Calculations on a neutral zirconium-on-gold antisite defect (next to 5 Au, 1 Sc and 4 Zr) in Au6Zr2Sc (#12) (27-atom cell, from the pure elements) with DFT-HSE06 (remark: doubtful: it includes the strain energy of another functional's geometry) yield a defect formation energy of 1.6 eV.

Calculations on GaZr3O (#63) with HISS yield a calculated band gap of 0.0 eV.

Calculations on the (001) surface of CuGaOS (P21/c) (5.9 Å film) with PET-OMat-S (machine-learned potential) yield a surface energy of 0.5 J/m2.

Calculations on AlCuAg2Sc4 (#166) with PET-OMat-S (machine-learned potential) (remark: without LO-TO splitting) yield a top optical phonon of 273 cm-1.

Calculations on phosphorus at the sulfur position (site 7 of 8) in ordered Mg0.25Zn0.75S (#156) (1 in 24) with DFT-PBEsol yield a net spin moment of the cell of 0.999 μB and a largest spin moment on one atom of 0.426 μB.

With DFT-r2SCAN, we obtain for the (100) surface of Hf2RuSi2 (P4/mbm) (15.6 Å film) a density of states within about 0.2 eV of the Fermi level of 0.488 states/eV per atom.

Calculations on Ga2In3P4Sb (#160) with r2SCAN+SOC yield a volume of 25 Å³/atom.

With DFT-r2SCAN, we obtain for gold at the palladium position (site 3 of 4) in Pd9Mg2Ca (#123) (1 in 18) a substitution energy of -0.2 eV.

With SCAN+rVV10, we obtain for a neutral selenium-on-tellurium antisite defect in AcKSeTe (#160) (28-atom cell, from the pure elements) (remark: doubtful: it includes the strain energy of another functional's geometry) a defect formation energy of -0.7 eV.

Calculations on gallium at the tin position (site 3 of 3) in Sn2CuAu (#2) (1 in 12) with DFT-HSE06 yield a substitution energy of 0.0 eV.

Calculations on a neutral boron interstitial in Zn3AuSr (#107) (25-atom cell) with MGGAC yield a density of states within about 0.4 eV of the Fermi level of 0.437 states/eV per atom.

With mBEEF, we obtain for YSeO3F (#14) (remark: doubtful: it includes the strain energy of another functional's geometry) an energy of formation of -2.7 eV/atom.

Calculations on BiAgOSe (#129) with MACE-MPA-0 (machine-learned potential) (remark: without LO-TO splitting) yield a top optical phonon of 385 cm-1.

With r2SCAN+rVV10, we obtain for a neutral aluminum vacancy defect in Al2CaS2Se2 (#66) (56-atom cell) a net spin moment of the cell of 1 μB and a largest spin moment on one atom of 0.449 μB.

Calculations on the (001) face of ordered Ta0.5Nb0.5C (#141) (6.7 Å film) with DFT-HSE06 yield a calculated band gap of 0.0 eV.

Calculations on LiNa3C2O6 (#187) with SevenNet-l3i5+D3(BJ) (machine-learned potential) yield an energy of formation of -1.8 eV/atom.

With DFT-r2SCAN, we obtain for Ru5Cr (#38) a volume of 13 Å³/atom.

With r2SCAN+D3(BJ), we obtain for a sheet of TiOCl (Pmmn) (1 layer) a mean distance to the nearest neighbour of 2.139 Å, a height between the outermost atoms of 4.952 Å, a lattice constant a of 3.244 Å and a lattice constant b of 4.000 Å.

Calculations on AgY5 (#123) with DFT-PBEsol yield a density of states within about 0.2 eV of the Fermi level of 1.442 states/eV per atom, a shear modulus (Hill average) of 25.30 GPa, a Young's modulus (Hill average) of 64.47 GPa, an elastic constant C11 of 82.14 GPa, an elastic constant C12 of 23.73 GPa and an elastic constant C13 of 37.66 GPa.

Calculations on the (110) face of InNiCoHf (#216) (8.7 Å film) with DFT-PBEsol yield a surface energy of 1.8 J/m2.

Calculations on ordered Al1.5Ga0.5Te5 (#1) with rVV10 (remark: doubtful: it relaxed to a cell whose proportions differ from the given one's by over 8%) yield a mean electron mass of 0.49 m_e.

Calculations on a sheet of SnBiSbTe4 (P2/m) (2 layers) with SG4 yield a mean electron mass of 0.09 m_e.

Calculations on Li2IrSi3 (P63/mmc) with DFT-r2SCAN yield a lattice constant a of 4.984 Å and a lattice constant c of 7.869 Å. As measured, Li2IrSi3 (P63/mmc) has a = 5.018, c = 7.84 Å (293 K, synchrotron powder X-ray diffraction).

With r2SCAN+rVV10, we obtain for galena (PbS) a reflectance at 589 nm of 45.05 %, a refractive index at 589 nm of 4.967, an extinction coefficient at 589 nm of 0.741, a refractive index at 193 nm of 0.733 and an extinction coefficient at 193 nm of 1.683. Experiment gives it a refractive index of 4.1 (rock salt, 300 K).

Calculations on TaNb4Si3 (I4/mcm) with PET-OMat-S (machine-learned potential) (remark: without LO-TO splitting) yield a top optical phonon of 404 cm-1.

With PBEsol+DMFT, we obtain for the (110) surface of Y2RuNi (P4/mmm) (4.7 Å film) a largest lasting moment of a d shell in the paramagnet of 0.145 μB, a largest instantaneous moment of a d shell of 1.465 μB and a mass enhancement of the quasiparticles of 1.164.

With DFT (LDA), we obtain for niobium at the tellurium position (6-fold site) in Te4O9 (#148) (1 in 8) (remark: doubtful) a net spin moment of the cell of 0.000 μB and a largest spin moment on one atom of 0.000 μB.

With DFT-PBEsol, we obtain for Zr2Zn2AgCu3Se8 (#5) a hole mass (harmonic mean over directions) of 0.792 m_e, a median energy of the optical transitions of 3.236 eV and an energy of mixing from Cu2ZnZrSe4 and Ag2ZnZrSe4 in the Fmm2 structure of -0.810 meV/atom.

With DFT (LDA), we obtain for AlTlPo2 (#140) (remark: doubtful: the gap is so narrow that the bands may be inverted) a hole mass (harmonic mean over directions) of 0.482 m_e.

With DFT-HSE06, we obtain for a neutral selenium-on-tellurium antisite defect (next to 3 Ge) in Sn2Ge3Se2Te3 (#160) (40-atom cell) a calculated widest gap near the Fermi level of 0.409 eV and a calculated gap between filled and empty levels of 0.409 eV.

With DFT-r2SCAN, we obtain for a neutral germanium vacancy defect in ordered Sn0.5Ge0.25Si0.25 (#40) (32-atom cell) a density of states within about 0.4 eV of the Fermi level of 0.161 states/eV per atom.

With DFT-PBEsol, we obtain for the (100) face of InIr8 (#139) (8.2 Å film) a work function of 5.0 eV.